- TiCo4Ge3 [I4/mmm]: BEEF-vdW atomic volume 13 A^3/atom
- La4LuZr3Bi2Sb2 [C2, #5]: r2SCAN atomic volume 29 A^3/atom
- CS2 [P42/mnm, #136], at 0.5 GPa: HSE06+D3 atomic volume 28 A^3/atom
- VFe2Ni3 [P4/mmm], +0.8% biaxial strain in the (001) plane: PBEsol atomic volume 11 A^3/atom
- VMn2Si [P4/mmm, #123]: CHGNet 0.3.0 (machine-learned potential) (remark: doubtful: it relaxed to a cell whose proportions differ from the given one's by over 8%) atomic volume 11 A^3/atom
- Ba6Mo3O14 [P3, #143]: SevenNet-l3i5 (machine-learned potential) atomic volume 19 A^3/atom
- SrCu2O2 [I41/amd], +0.5% biaxial strain in the (110) plane: rigid-ion Morse (force field) (remark: doubtful: it relaxed to a cell whose proportions differ from the given one's by over 8%) atomic volume 14 A^3/atom
- Ga6P2AsSb3 [P3m1], +2% biaxial strain in the (0001) plane: HSE06 atomic volume 26 A^3/atom
- ordered Ba2.5Sr0.5Ti2O7 [Amm2, #38], +0.5% strain applied along the [001] axis: rigid-ion Morse (force field) atomic volume 14 A^3/atom
- Zr2OsCo [R-3m, #166], (110)-plane biaxial strain: -1.5%: r2SCAN (remark: not the ground state) atomic volume 17 A^3/atom
- ordered Ga0.5In0.5As [Pmc21, #26]: SevenNet-l3i5 (machine-learned potential) atomic volume 27 A^3/atom
- Al4Zr2C5 [R-3m, #166], (10-10)-plane biaxial strain: +1.5%: PBEsol atomic volume 12 A^3/atom; vs experiment: unstrained Al4Zr2C5 (R3m): volume = 11.86 Å³/atom (diffraction)